Computed values

r2SCANh run on Tb4O4S3 (#38) (remark: 4f levels left out) finished: calculated Eg^dir = 3.10 eV, calculated band gap with SOC = 3.10 eV
HSE06 hybrid DFT run on luzonite-type InGa3P4 (#215) finished: calculated Eg^dir = 2.04 eV, calculated band gap with SOC = 2.00 eV, density = 4.30 g/cm^3, energy relative to competing phases = 24 meV atom⁻¹
HSE06 hybrid DFT run on Na2PdC2 (#164) finished: calculated Eg^dir = 1.73 eV [experiment: smallest direct gap = 2.09 eV (powder, diffuse reflectance)]
r2SCANh run on Ca6SnO8 (#225) finished: calculated Eg^dir = 4.76 eV, calculated band gap with SOC = 4.75 eV, density = 3.77 g/cm^3, energy relative to competing phases = 13 meV atom⁻¹
HSE06+D3 run on GaS (#160) finished: calculated Eg^dir = 2.71 eV, density = 4.06 g/cm^3, energy relative to competing phases = -86 meV atom⁻¹ [experiment: GaS (P63/mmc): smallest direct gap = 3.05 eV; GaS (hexagonal (lamellar), P63/mmc): density = 3.86 g/cm³]
HSE06 hybrid DFT run on MgZnS2 (#33) finished: calculated Eg^dir = 4.08 eV
HSE06 hybrid DFT run on Ag3PSe4 (#31) finished: calculated Eg^dir = 1.58 eV
HSE06 hybrid DFT run on SnN2 (Pa-3) finished: calculated Eg^dir = 2.66 eV, calculated band gap with SOC = 2.40 eV
HSE06 hybrid DFT run on orthorhombic ZnGeN2 finished: calculated Eg^dir = 3.27 eV [experiment: band gap = 3.2 eV]